{"compound": "C6H7FO3", "space_group": "#1", "method": "rVV10", "average volume per atom [Å³ per atom]": 8.1, "measured": "volume = 8.39 Å³/atom (150 K, diffraction)"}
{"compound": "Cs2AgPbBr5Cl", "space_group": "#107", "method": "PBEsol", "average volume per atom [Å³ per atom]": 33.6}
{"compound": "Hg3Zn2Se5", "space_group": "#8", "system": "+1% uniaxial strain along [100]", "method": "vdW-DF2", "calculated VBM–CBM gap [eV]": 0.00}
{"compound": "Hf2SnO", "space_group": "Fdd2", "system": "at 6 GPa", "method": "HSE06", "DOS within ~0.2 eV of E_F [states/eV per atom]": 0.172}
{"compound": "SrTi3O7", "space_group": "#11", "system": "+2% uniaxial strain along [100], other dimensions held", "method": "GW (G₀W₀@HSE06)", "calculated VBM–CBM gap [eV]": 4.72}
{"compound": "Sn3Ge12Si", "space_group": "#156", "method": "MACE-MPA-0 (machine-learned potential)", "elastic stiffness constant C44 [GPa]": 28.11, "Poisson's ratio (Hill)": 0.289, "Vickers hardness (empirical model) [GPa]": 4.718, "polycrystalline longitudinal elastic wave velocity v_l [km s⁻¹]": 4.526, "transverse acoustic velocity v_T in polycrystalline form [km s⁻¹]": 2.464, "Debye temperature Θ_D from the average sound velocity [K]": 278.7}
{"compound": "La2WO6", "space_group": "#31", "system": "-2.25% biaxial strain in the (001) plane, other dimensions held", "method": "HSE06", "electron effective mass [m₀]": 1.46}
{"compound": "C4Se6", "space_group": "#14", "method": "r2SCAN+D3(BJ)", "remark": "doubtful: it includes the strain energy of another functional's geometry", "formation enthalpy [eV atom⁻¹]": 0.56}